DFT results

formula & space group & system & method & remark & defect formation energy [eV] & measured \\
\hline
fcc Pd & - & neutral lattice vacancy, 27-atom supercell, referenced to the pure elements & GFN1-xTB (tight binding) & - & 0.9 & Pd (Fm-3m): vacancy formation energy = 1.85 eV (by positron annihilation) \\
WMoB$_4$ & P$\bar{3}$m1 & neutral molybdenum vacancy, 48-atom supercell, referenced to the pure elements & PET-OMAD-S (machine-learned potential) & - & 3.0 & - \\
HfZrO4 & P21/m & neutral Hf-on-Zr antisite, 24-atom cell, from the pure elements & PBEsol & - & -0.1 & - \\
Na$_3$Cl$_2$Br & P$\bar{6}$m2 & neutral copper at an interstitial site, 24-atom supercell, referenced to the pure elements & MACE-MPA-0 (machine-learned potential) & - & 1.6 & - \\
Sc2InN3 & P-3m1 & neutral N vacancy (next to 6 Sc), under +3% of biaxial strain in the (0001) plane ({111} on the underlying cubic axes), 24-atom cell, from the pure elements & MACE-MPA-0 (machine-learned potential) & - & 4.0 & - \\
TaNbMo2Al12 & Pmmm & neutral Al vacancy (site 1 of 6), 32-atom cell, from the pure elements & r2SCAN & - & 0.2 & - \\
NaSbSeTe & R3m & neutral antimony-on-sodium antisite defect, 28-atom supercell, referenced to the pure elements & SevenNet-l3i5 (machine-learned potential) & - & 1.8 & - \\
lacunar spinel GaNb$_4$Se$_8$ & - & neutral gallium interstitial, 26-atom supercell, referenced to the pure elements & PET-OMAD-S (machine-learned potential) & - & 1.2 & - \\
GaAl$_3$As$_2$SbP & Pm & neutral arsenic interstitial, 32-atom supercell, referenced to the pure elements & PBE & doubtful: it includes the strain energy of another functional's geometry & 2.9 & - \\
TiNbSi$_4$ & Amm2 & neutral titanium-on-niobium antisite defect, 30-atom supercell, referenced to the pure elements & PBE & - & -0.5 & - \\
TiNiGe & Pnma & neutral H interstitial, 24-atom cell, from the pure elements & PBEsol & - & 0.0 & - \\
In3GaP4 & P-43m & neutral In-on-P antisite, 32-atom cell, from the pure elements & PBEsol & - & 2.7 & - \\
Y$_2$C$_2$IBr & - & neutral bromine-on-iodine antisite defect in a sheet, 24-atom supercell, referenced to the pure elements & PBEsol & doubtful: it includes the strain energy of another functional's geometry & -0.6 & - \\
Fe$_2$CoPdNi$_4$ & Pmmm & neutral nickel-on-iron antisite defect, 32-atom supercell, referenced to the pure elements & PBEsol & - & 0.4 & - \\
Pt & Fm$\bar{3}$m & neutral hydrogen at an interstitial site, 27-atom supercell, referenced to the pure elements & PBEsol & - & 0.5 & - \\
SnGeO$_2$ & P4/nmm & neutral germanium vacancy, 32-atom supercell, referenced to the pure elements & LDA & doubtful: it includes the strain energy of another functional's geometry & 1.8 & - \\
LiHS & Pmc2$_1$ & neutral hydrogen vacancy (site 2 of 2), 24-atom supercell, referenced to the pure elements & SevenNet-0 (machine-learned potential) & - & 1.2 & - \\
Mg$_3$Zn$_2$O$_5$ & C2/m & neutral oxygen vacancy (next to 2 Mg and 4 Zn), 30-atom supercell, referenced to the pure elements & PBEsol+D3(BJ) & doubtful: it includes the strain energy of another functional's geometry & 5.4 & - \\
CdSnO3 & C2/m & neutral Sn-on-Cd antisite, 30-atom cell, from the pure elements & PBE & - & -0.1 & - \\
ZrNbC2 & R-3m & neutral Nb vacancy, 28-atom cell, from the pure elements & PBEsol & - & 7.0 & - \\
SiGe$_2$N$_4$ & P2$_1$/m & neutral nitrogen vacancy (site 3 of 4), 28-atom supercell, referenced to the pure elements & PBE & doubtful: it includes the strain energy of another functional's geometry & 3.9 & - \\
GaAlNAs & P3m1 & neutral aluminum-on-gallium antisite defect (4-fold site), 32-atom supercell, referenced to the pure elements & PET-MAD-S 1.6 (machine-learned potential) & - & -1.5 & - \\
GaB$_5$As$_6$ & Pmm2 & neutral boron vacancy (site 3 of 3), 24-atom supercell, referenced to the pure elements & r2SCAN+D3(BJ) & doubtful: it includes the strain energy of another functional's geometry & 2.4 & - \\
Li$_2$TiF$_6$ & P4$_2$/mnm & neutral fluorine vacancy (site 2 of 2), 36-atom supercell, referenced to the pure elements & r2SCAN & doubtful: it includes the strain energy of another functional's geometry & 5.3 & - \\